DFT results

## tetragonal PrTeCl (P4/nmm)
PET-OMat-S (machine-learned potential) results
volume: 28.0 A^3/atom

## monoclinic CuAgZn4Al2Se8 (Cm)
HSE06 results
volume: 23.4 A^3/atom

## Sc2BiTe (C2/m)
r2SCAN results
volume: 26.3 A^3/atom

## CoPdHf3Si4 (Cm)
PBEsol results
volume: 15.3 A^3/atom

## tetragonal Fe-Pt-Ni compound Fe4Pt3Ni (P4/mmm)
EAM (force field) results
volume: 12.4 A^3/atom

## tetragonal titanium rhodium nickel boride (Ti2Rh4Ni2B) (I4/mmm)
PET-OMat-S (machine-learned potential) results
volume: 12.9 A^3/atom

## monoclinic Ca3SnPb2Hg3O6Cl6 (Cm)
MACE-MPA-0 (machine-learned potential) results
volume: 21.5 A^3/atom

## CdNiF4 (Cmmm)
PET-OMat-S (machine-learned potential) results
volume: 13.7 A^3/atom

## tetragonal lanthanum zirconium silicide (LaZrSi) (P4/nmm)
PBEsol results
volume: 23.9 A^3/atom

## orthorhombic Ta-Ru-Ni-Pt compound TaRuNiPt (Pmmm)
r2SCAN results
volume: 14.1 A^3/atom

## hexagonal zirconium nitride (ZrN) (P-62m)
PET-OMat-S (machine-learned potential) results
volume: 13.2 A^3/atom
experimental value: ZrN (Fm-3m): volume 11.99 Å³/atom (diffraction)

## cubic Zr-Pt-Zn compound ZrPtZn2 (F-43m)
PBEsol results
volume: 15.8 A^3/atom